Calculated properties

| Formula | Space group | System | Functional | Remark | Result | measured |
|---|---|---|---|---|---|---|
| monoclinic MnAsS4 | C2/m | 2D form, 2 layers | rVV10 | - | E_vac − E_F 5.84 eV | - |
| tetragonal PtPd2In | P4/mmm | neutral point defect In_Pt, 32-atom cell, from the pure elements | TM | doubtful: it includes the strain energy of another functional's geometry | defect formation enthalpy ΔH_f -0.96 eV | - |
| hexagonal MgCuP | P-62m | (10-10) face, 16.3 Å film | DFT (r2SCAN) | - | average nearest-neighbor distance 2.444 Å; slab thickness between the outermost nuclei 15.18 Å; shortest interatomic distance 2.332 Å | - |
| tetragonal Ta4PtNi | P4/mcc | (101) face, 7.8 Å film | hybrid DFT (HSE06) | - | calculated band gap E_g 0.00 eV | - |
| GaI2 | C2 | (100) surface, 16.5 Å film | hybrid DFT (HSE06) | - | calculated direct band gap 3.386 eV | - |
| monoclinic ScHf3Te8 | C2/m | 2D form, 1 layer | rVV10 | - | electronic density of states near the Fermi level (within about 0.2 eV) 0.211 states/eV per atom | - |
| trigonal PdCuSn2 | P-3m1 | neutral point defect Cu_Pd, 36-atom cell | DFT (PBEsol) | - | electronic density of states near the Fermi level (within about 0.4 eV) 0.341 states/eV per atom | - |
| tetragonal MnFeCo2Ni4 | P-4m2 | point defect Mo_Mn, 1 in 4 | DFT (PBEsol) | - | substitution energy -0.15 eV | - |
| MgCdZnSe3 | P3m1 | As substituting for Se (next to 1 Cd and 3 Mg), 1 in 12 | r²SCAN+D3(BJ) | doubtful: the moment doesn't fit the electron count, so bands are partly filled on this k-mesh | total spin moment per cell 0.778 Bohr magnetons; largest local spin magnetic moment μ_spin 0.309 Bohr magnetons | - |
| α-CsReO4 | - | (001) face, 11.0 Å film | DFT (PBEsol) | - | calculated band gap E_g 4.29 eV | - |
| tetragonal Cs3GeF7 | P4/mbm | neutral point defect Cs_i, 44-atom cell | hybrid DFT (HSE06) | - | calculated largest eigenvalue gap in the neighborhood of the Fermi level 3.243 eV; calculated gap between the highest occupied and lowest unoccupied levels 2.341 eV; total spin moment per cell 1 Bohr magnetons; largest local spin magnetic moment μ_spin 0.215 Bohr magnetons | - |
| In3Se4 | R-3m | - | HSE06+D3(BJ) | doubtful: it includes the strain energy of another functional's geometry | formation energy per atom -0.61 eV/atom | - |
| monoclinic Sc4NS | C2/m | point defect C_S, 1 in 6 | MACE-MPA-0 (machine-learned potential) | - | substitution energy 2.21 eV | - |
| trigonal Ga3NPSb | P3m1 | (11-20) face, 5.6 Å film | DFT (LDA) | - | conduction band minimum below the vacuum level 4.54 eV | - |
| triclinic MoAsP | P1 | - | DFT (r2SCAN) | - | formation energy per atom -0.38 eV/atom | - |
| hexagonal MgNi2In | P63/mmc | - | optB86b-vdW | - | calculated band gap E_g 0.00 eV | - |
| rhombohedral CaSnO3 | R-3 | (10-11) face, 18.2 Å film | hybrid DFT (HSE06) | - | calculated band gap E_g 3.79 eV | bulk CaSnO3 (R-3): band gap = 4.4 eV (powder, optical absorption) |
| Sr2CaGa2Ge2 | Immm | (010) surface, 4.6 Å film | DFT (PBEsol) | - | electronic density of states near the Fermi level (within about 0.2 eV) 0.936 states/eV per atom | - |
| Li2SrSnSe4 | I-42m | - | hybrid DFT (HSE06) | - | calculated largest eigenvalue gap in the neighborhood of the Fermi level 2.622 eV; calculated gap between the highest occupied and lowest unoccupied levels 2.622 eV | - |
| rhombohedral Co3Al4 | R3m | point defect Ni_Co (site 3 of 3), 16.7% Ni | DFT (r2SCAN) | - | electronic density of states near the Fermi level (within about 0.4 eV) 0.563 states/eV per atom; spin polarization P close to the Fermi level -37.41 %; total spin moment per cell 7.35 Bohr magnetons; largest local spin magnetic moment μ_spin 1.732 Bohr magnetons | - |
| Al2Si2SO5 | Cm | - | BEEF-vdW | doubtful | CBM effective mass 1.17 m_e | - |
| tetragonal CoPdSi | P4/nmm | point defect Ga_Si, 1 in 8 | DFT (r2SCAN) | doubtful | spin polarization P close to the Fermi level -34.90 %; total spin moment per cell 5.52 Bohr magnetons | - |
| trigonal BaScP2O8 | P-3m1 | neutral point defect Li_i, 36-atom cell, from the pure elements | DFT (r2SCAN) | - | defect formation enthalpy ΔH_f -4.77 eV | - |
| trigonal Sc3Si5 | P31m | neutral point defect V_Si (6-fold site), 24-atom cell | AM05 | - | electronic density of states near the Fermi level (within about 0.4 eV) 0.381 states/eV per atom | - |
| Ag2SnS2Te | Cmc21 | (100) surface, 12.3 Å film | HISS | - | calculated direct band gap 2.395 eV | - |
| Ti3Pd4Al | Pmma | neutral Al vacancy, 32-atom cell, from the pure elements | SevenNet-l3i5 (machine-learned potential) | - | defect formation enthalpy ΔH_f 2.03 eV | - |
| tetragonal Hf2WGa2 | P4/mbm | (100) face, 13.8 Å film | v2-sregTM | - | E_vac − E_F 4.21 eV | - |
| orthorhombic Ti4SiN2 | Cmcm | neutral point defect N_i, 42-atom cell | BEEF-vdW | - | electronic density of states near the Fermi level (within about 0.4 eV) 0.508 states/eV per atom | - |
| orthorhombic MgZn6Ga2 | Immm | - | r²SCAN+D3(BJ)-ATM+SOC | - | electronic density of states near the Fermi level (within about 0.4 eV) 0.317 states/eV per atom | - |
| tetragonal Ti2Au3 | P4/nmm | - | DFT (r2SCAN) | - | electronic density of states near the Fermi level (within about 0.2 eV) 0.456 states/eV per atom; spin polarization P close to the Fermi level 17.86 %; largest local spin magnetic moment μ_spin 0.447 Bohr magnetons | - |
| rhombohedral ordered Sn0.2Si0.8C | R3m | - | DFT (PBEsol) | - | calculated largest eigenvalue gap in the neighborhood of the Fermi level 0.724 eV; calculated gap between the highest occupied and lowest unoccupied levels 0.724 eV | - |
| YRuSn2 | - | (001) film, about 11 Å thick (on the ordered crystal's own axes), with Pb for the outermost Sn | DFT (r2SCAN) | - | electronic density of states near the Fermi level (within about 0.2 eV) 0.554 states/eV per atom | - |